Computed values

According to r2SCAN, La2Fe3CoSi4 [P-4m2] has a mean atomic volume of 17 A^3/atom.
As measured, PbNb2O6 (R3m) has a volume of 13.62 Å³/atom (diffraction). At the r2SCAN level, PbNb2O6 (lead metaniobate) [R3] shows a mean atomic volume of 14 A^3/atom.
At the r2SCAN+rVV10 level, Cs4EuBr6 [R-3c] shows a mean atomic volume of 42 A^3/atom.
According to r2SCAN, Sm3Co4Ge13 [Pm-3n] has a mean atomic volume of 17 A^3/atom.
According to r2SCAN, Ca7Ni4Si13 [P4/m] has a mean atomic volume of 18 A^3/atom.
At the r2SCAN level, Pd3CuAg [P-1] shows a mean atomic volume of 15 A^3/atom.
At the r2SCAN+U level, Ca2NiAtO6 [P21/c] shows a mean atomic volume of 13 A^3/atom.
At the r2SCAN level, Sr2GaSi2 [C2/m] shows a mean atomic volume of 26 A^3/atom.
When Ba5V3O12Cl (P63/m) is measured, the volume is 17.83 Å³/atom (298 K, diffraction). According to r2SCAN, Ba5V3O12Cl (barium chlorovanadate) [P63/m] has a mean atomic volume of 18 A^3/atom.
According to r2SCAN+rVV10, LaSb3Te6 [P21/m] has a mean atomic volume of 34 A^3/atom.
At the r2SCAN level, Y2CoAu [P4/mmm] shows a mean atomic volume of 21 A^3/atom.
At the r2SCAN+rVV10 level, K5PtO2Te [P4/mmm] shows a mean atomic volume of 29 A^3/atom.
At the r2SCAN level, ErAl3 (erbium trialuminide) [R-3m] shows a mean atomic volume of 19 A^3/atom.
At the r2SCAN+rVV10 level, CdGa2Se3S [P1] shows a mean atomic volume of 25 A^3/atom.
At the r2SCAN level, La2Ag2O2SeS [P4mm] shows a mean atomic volume of 19 A^3/atom.
According to r2SCAN+U, LiCaTiF6 [Cc] has a mean atomic volume of 13 A^3/atom.
At the r2SCAN level, Cs2MgF4 [I4/mmm] shows a mean atomic volume of 18 A^3/atom.
At the r2SCAN+rVV10 level, LiAu2F8 [C2/m] shows a mean atomic volume of 13 A^3/atom.
At the r2SCAN level, RbAmO2 [R-3m] shows a mean atomic volume of 18 A^3/atom.
According to r2SCAN+rVV10, CsCaPSe4 [P21/m] has a mean atomic volume of 30 A^3/atom.
According to r2SCAN, ZrTa2C [Cmmm] has a mean atomic volume of 16 A^3/atom.
Experiment gives LuRuB2 (Pnma) a volume of 11.93 Å³/atom (diffraction). According to r2SCAN, LuRuB2 [Pnma] has a mean atomic volume of 12 A^3/atom.
According to r2SCAN, LaCuH4 [P21/m] has a mean atomic volume of 10 A^3/atom.
According to r2SCAN, Fe3Zn4 [P63/m] has a mean atomic volume of 13 A^3/atom.